DFT results

Crystal	Space group	System	experiment	Theory	Remark	Result
monoclinic HfSi2N4	Pm	neutral vacant N site (site 8 of 8), supercell of 28 atoms	-	DFT-LDA	-	average outward displacement of the defect's nearest neighbors -0.033 Å; maximum host-atom displacement 0.141 Å
β-silver bismuth selenide	-	-	AgBiSe2 (P-3m1): band gap = 0.6 eV (at an unstated temperature)	DFT-LDA	-	theoretical energy gap 0.00 eV
orthorhombic silicon carbide (SiC)	Ama2	(1 0 0) face, 5.7 Å slab	SiC (phase not stated): work function = 3.5 eV (apparent (Richardson) work function, thermionic emission)	AM05	-	electron work function 4.47 eV
trigonal NbSi2C3	P3m1	neutral native Nb interstitial, supercell of 24 atoms	-	SCAN	-	N(E) within ~0.4 eV of E_F 0.233 states/eV per atom
B1 magnesium oxide	-	(0 0 1) face, 8.4 Å slab	surface energy = 1.2 J/m² (rock-salt, (001) face)	r²SCAN	-	surface energy per unit area 1.10 J m-2
orthorhombic ordered WSe1.5Te0.5	Pmn21	two-dimensional crystal, 2-layer	-	HSE06@PBE	-	theoretical energy gap 1.50 eV
Mn2CoNi	P4/mmm	(110) surface, 6.1 Å film	-	GGA-PBEsol	doubtful	N(E) within ~0.2 eV of E_F 1.161 states/eV per atom
wolframite-type magnesium tungstate	P2/c	(0 0 1) face, 7.4 Å slab	-	HSE06@PBE	-	electron affinity χ 3.48 eV
Mo4SeS3Te4	-	Ta incorporated on the Mo sublattice (next to 2 S, 1 Se and 3 Te) in a sheet, 1 in every 16 substituted	-	DFT-LDA	doubtful	electron affinity χ 5.77 eV
orthorhombic Mg3SSeTe	Imm2	(1 0 0) face, 8.5 Å slab	-	HSE	-	electron affinity χ 3.09 eV
nickel diarsenide (NiAs2)	-	film with its surfaces parallel to the (111) planes, around 10 angstroms thick, outermost arsenic swapped out for antimony	-	GGA-PBEsol	-	electron work function 4.50 eV
orthorhombic Ga4PN2As	Amm2	-	-	GGA-PBEsol	-	average distance from N to its 4 nearest neighbors 2.045 Å
trigonal ordered Sn0.5Ge0.5	P3m1	-	-	GGA-PBE	-	N(E) within ~0.4 eV of E_F 0.149 states/eV per atom
ZrTiHf2C2N2	P4/mmm	neutral Ti vacancy, 32-atom cell	-	r²SCAN	-	average outward displacement of the defect's nearest neighbors 0.147 Å; maximum host-atom displacement 0.163 Å
K3Mn2Cl7	I4/mmm	neutral Cl vacancy (site 3 of 3), 24-atom cell, from the pure elements	-	GGA-PBE	-	energy of formation 3.16 eV
trigonal LiPdGaCl6	P-31c	Ge incorporated on the Ga sublattice, 1 in every 4 substituted	-	GGA-PBEsol	-	N(E) within ~0.4 eV of E_F 0.459 states/eV per atom
orthorhombic ordered In0.75Ga0.25P	Amm2	Al incorporated on the Ga sublattice, 1 in every 4 substituted	-	SevenNet-l3i5 (machine-learned potential)	-	substitution energy -0.54 eV
MnB2VO6	R-3	Sb substituting for V, 1 in 4	-	GGA-PBE	doubtful	N(E) within ~0.4 eV of E_F 0.275 states/eV per atom; spin polarization near E_F 99.59 %
hexagonal WMoO2S2	P-6m2	neutral vacant Mo site, supercell of 24 atoms	-	PBE+D3(BJ)	doubtful: the average over energy may be far from the value at the Fermi level itself, and can even change the other way	N(E) within ~0.4 eV of E_F 0.120 states/eV per atom
monoclinic Mg2In4SbAs	Cc	-	-	PET-OMat-S (machine-learned potential)	-	cell volume per atom 26.7 Å3/atom
trigonal MgCd2PAs	P3m1	(11-20) face, 8.4 Å slab	-	GGA-PBEsol	doubtful: the gap is so narrow that the bands may be crossed or inverted	theoretical energy gap 0.11 eV
ilmenite CdSnO3	R-3	(11-20) surface, 11.0 Å film	-	GGA-PBEsol	-	surface energy per unit area 1.21 J m-2
trigonal Ga2AlAs3	P3m1	(11-20) face, 4.0 Å slab	-	HSE	-	IP 5.78 eV
LiRhB2	P-6m2	C substituting for B, 1 in 12	-	rSCAN	doubtful: it includes the strain energy of another functional's geometry	substitution energy 0.77 eV
monoclinic TiMoNi4	C2/m	-	-	GGA-PBEsol	-	min. internuclear distance 2.511 Å
monoclinic NaLiAg2In4S8	C2	-	-	PET-MAD-S 1.6+D3(BJ) (machine-learned potential)	-	formation energy from the elements -0.89 eV atom⁻¹
rhombohedral ordered ZnS0.5Se0.5	R3m	-	-	HSEsol	-	theoretical minimum direct band gap 2.571 eV
HfO2	P42/nmc	N substituting for O, under -2% of biaxial strain in the (001) plane, 25% N	-	r²SCAN	doubtful: the moment doesn't fit the electron count, so bands are partly filled on this k-mesh	total spin magnetic moment of the cell 0.796 μ_B; max. atomic spin moment m_s 0.470 μ_B
HfSiS	P4/nmm	(100) surface, 5.3 Å film	bulk HfSiS (PbFCl-type tetragonal, P4/nmm): band gap = 0 eV (metallic, no gap)	RPBE	-	theoretical energy gap 0.00 eV
tetragonal Mg3H2Cl4	I4/mmm	neutral vacant Mg site (4-fold site), pure-element reservoirs, 36-atom supercell	-	MACE-MPA-0 (machine-learned potential)	-	energy of formation 2.15 eV
orthorhombic Zn2SeO	Cmmm	-	-	GGA-PBE	-	theoretical energy gap 0.18 eV
tin dioxide (SnO2)	-	two-dimensional crystal	-	PBEsol+D3(BJ)	-	IP 8.32 eV